Calculated properties

TiIrCoSi (F-43m, cubic), Si-site In, substituted fraction x = 1/8; r2SCAN (remark: not the ground state); computed widest band gap in the vicinity of the Fermi level 0.205 eV; computed HOMO-LUMO energy gap ΔE_HL 0.000 eV
Ga5Al3Sb8 (Cmm2, orthorhombic); vdW-DF-C09; computed widest band gap in the vicinity of the Fermi level 0.447 eV; computed HOMO-LUMO energy gap ΔE_HL 0.447 eV
MgZn5S3Te3 (P3m1); HSE06; computed widest band gap in the vicinity of the Fermi level 1.156 eV; computed HOMO-LUMO energy gap ΔE_HL 1.156 eV
SrBiAsO5 (P-1, triclinic); BEEF-vdW; computed widest band gap in the vicinity of the Fermi level 3.524 eV; computed HOMO-LUMO energy gap ΔE_HL 3.524 eV
Zr2Sn2PtS10 (P-3m1, trigonal); rVV10; computed widest band gap in the vicinity of the Fermi level 0.566 eV; computed HOMO-LUMO energy gap ΔE_HL 0.566 eV
BaAlBO3F2 (P-62c), Sn substituting for Al, 1 in 6; PBEsol; computed widest band gap in the vicinity of the Fermi level 3.297 eV; computed HOMO-LUMO energy gap ΔE_HL 0.225 eV; vs experiment: undoped BaAlBO3F2 (P-62c): optical gap 7.52 eV (UV absorption edge)
BaSr2S3 (Immm, orthorhombic), S-site Cl (site 1 of 2), substituted fraction x = 1/15; HSE06; computed widest band gap in the vicinity of the Fermi level 3.295 eV; computed HOMO-LUMO energy gap ΔE_HL 0.000 eV
Na2TiF6 (P-31m, trigonal), neutral Ti on the Na site, 27-atom supercell; r2SCAN (remark: doubtful: the run may have ended in a false, metastable or unconverged electronic or spin state); computed widest band gap in the vicinity of the Fermi level 4.699 eV; computed HOMO-LUMO energy gap ΔE_HL 0.000 eV
SnSb4Se7 (P21/m, monoclinic); optB88-vdW; computed widest band gap in the vicinity of the Fermi level 0.303 eV; computed HOMO-LUMO energy gap ΔE_HL 0.303 eV
MgBi4O8 (P1), Sn substituting for Bi (site 3 of 4), 1 in 8; HSE06; computed widest band gap in the vicinity of the Fermi level 1.201 eV; computed HOMO-LUMO energy gap ΔE_HL 0.000 eV
ZrV2O7 (Pa-3), Br substituting for O (next to 1 V), 1 in 28; PBE0; computed widest band gap in the vicinity of the Fermi level 2.861 eV; computed HOMO-LUMO energy gap ΔE_HL 2.861 eV; total magnetization of the cell 1 Bohr magnetons; maximum site-projected spin moment 0.908 Bohr magnetons; vs experiment: undoped ZrV2O7 (Pa-3): optical gap 2.05 eV (ceramic, 298 K, UV-vis absorption)
CsK2Sb (Fm-3m, cubic), Cs-site Ra, substituted fraction x = 1/8; TASK; computed widest band gap in the vicinity of the Fermi level 2.777 eV; computed HOMO-LUMO energy gap ΔE_HL 0.000 eV; vs experiment: undoped CsK2Sb (Fm-3m): band gap 1.0 eV
CdZn5S4Se2 (Pm, monoclinic); HSE06; computed widest band gap in the vicinity of the Fermi level 2.655 eV; computed HOMO-LUMO energy gap ΔE_HL 2.655 eV
Cu2CdSiS4 (Pmn21), Bi substituting for S (site 1 of 3), 1 in 16; HSE06 (remark: doubtful); computed widest band gap in the vicinity of the Fermi level 0.776 eV; vs experiment: undoped Cu2CdSiS4 (orthorhombic, Pmn21): band gap 2.45 eV
Cs2ZnP2Se6 (P-1, triclinic), Se-site As (site 1 of 6), substituted fraction x = 1/24; HSE06; computed widest band gap in the vicinity of the Fermi level 1.363 eV; total magnetization of the cell 1 Bohr magnetons; maximum site-projected spin moment 0.278 Bohr magnetons
GaAl2N3 (P4/nmm, tetragonal); HSE06; computed widest band gap in the vicinity of the Fermi level 3.839 eV; computed HOMO-LUMO energy gap ΔE_HL 3.839 eV; vs experiment: GaAl2N3 (alloy, P63mc): band gap 4.87 eV (film, optical transmittance and reflectance)
BaO8Cl2 (Fddd), neutral O vacancy (3-fold site), 44-atom cell; mBJ; computed widest band gap in the vicinity of the Fermi level 7.189 eV; computed HOMO-LUMO energy gap ΔE_HL 7.189 eV
WMo3Se3Te5 (P1, triclinic), Te-site Br (site 2 of 5), substituted fraction x = 1/10; HSE06; computed widest band gap in the vicinity of the Fermi level 0.556 eV; computed HOMO-LUMO energy gap ΔE_HL 0.000 eV; total magnetization of the cell 1 Bohr magnetons; maximum site-projected spin moment 0.413 Bohr magnetons
Rb2TlInO4 (P2/m, monoclinic), neutral In vacancy defect, 32-atom supercell; r2SCAN; computed widest band gap in the vicinity of the Fermi level 1.496 eV; computed HOMO-LUMO energy gap ΔE_HL 0.000 eV
MgTiF6 (P-31c, trigonal), Ti-site In, substituted fraction x = 1/6; HSE06; computed widest band gap in the vicinity of the Fermi level 6.141 eV; computed HOMO-LUMO energy gap ΔE_HL 0.000 eV; total magnetization of the cell 1 Bohr magnetons; maximum site-projected spin moment 0.139 Bohr magnetons
K2PbZrSe4 (P2/m, monoclinic), neutral Pb vacancy defect, 32-atom supercell; HSE06; computed widest band gap in the vicinity of the Fermi level 1.028 eV; computed HOMO-LUMO energy gap ΔE_HL 0.404 eV
Ag2ZnSiTe4 (I-42m, tetragonal), Si-site Ge, substituted fraction x = 1/5; DD-RSH-CAM; computed widest band gap in the vicinity of the Fermi level 0.886 eV; computed HOMO-LUMO energy gap ΔE_HL 0.886 eV
Y3RuO6 (R-3, rhombohedral), neutral Cu interstitial defect, 40-atom supercell; HSE06 (remark: doubtful); computed widest band gap in the vicinity of the Fermi level 1.054 eV
In2V2O7 (C2/m, monoclinic), In-site Pb, doped with 25% lead; B1WC (remark: doubtful); computed widest band gap in the vicinity of the Fermi level 0.806 eV
orthorhombic ZnGeN2 (Pna21, orthorhombic), Zn-site W, substituted fraction x = 1/8; PBEsol (remark: doubtful: the moment doesn't fit the electron count, so bands are partly filled on this k-mesh); computed widest band gap in the vicinity of the Fermi level 1.683 eV; computed HOMO-LUMO energy gap ΔE_HL 0.000 eV; vs experiment: undoped ZnGeN2 (Pna21): band gap 3.2 eV
K2Li3I5 (C2/m, monoclinic); HSE06; computed widest band gap in the vicinity of the Fermi level 4.921 eV; computed HOMO-LUMO energy gap ΔE_HL 4.921 eV
Sc5Al3N8 (P4mm, tetragonal), neutral Al vacancy defect (site 2 of 2), 32-atom supercell; r²SCAN+SOC (remark: doubtful: the moment doesn't fit the electron count, so bands are partly filled on this k-mesh); computed widest band gap in the vicinity of the Fermi level 0.302 eV; computed HOMO-LUMO energy gap ΔE_HL 0.000 eV
CdHg2S2Se (Cmc21, orthorhombic), S-site Te, substituted fraction x = 1/12; HSE06; computed widest band gap in the vicinity of the Fermi level 0.707 eV; computed HOMO-LUMO energy gap ΔE_HL 0.707 eV
h-BN (P63/mmc), Pb substituting for B, 1 in 24; PBEsol0; computed widest band gap in the vicinity of the Fermi level 3.777 eV; computed HOMO-LUMO energy gap ΔE_HL 0.000 eV; total magnetization of the cell 1 Bohr magnetons; maximum site-projected spin moment 0.210 Bohr magnetons; vs experiment: undoped BN (hexagonal, P63/mmc): band gap 5.97 eV (bulk)
CdInAlSe4 (I-4, tetragonal), Se-site P, substituted fraction x = 1/20; HSE06; computed widest band gap in the vicinity of the Fermi level 1.792 eV; computed HOMO-LUMO energy gap ΔE_HL 1.792 eV; total magnetization of the cell 1 Bohr magnetons; maximum site-projected spin moment 0.370 Bohr magnetons
Rb2CaMgSb2 (P-4m2, tetragonal), neutral Sb vacancy defect, 24-atom supercell; HSE06 (remark: doubtful: the run may have ended in a false, metastable or unconverged electronic or spin state); computed widest band gap in the vicinity of the Fermi level 0.355 eV; computed HOMO-LUMO energy gap ΔE_HL 0.000 eV; total magnetization of the cell 0.000 Bohr magnetons; maximum site-projected spin moment 0.000 Bohr magnetons
HgZn2Se2Te (P3m1, trigonal), neutral Zn vacancy defect (next to 1 Se and 3 Te), 24-atom supercell; HSE06; computed widest band gap in the vicinity of the Fermi level 0.818 eV; computed HOMO-LUMO energy gap ΔE_HL 0.000 eV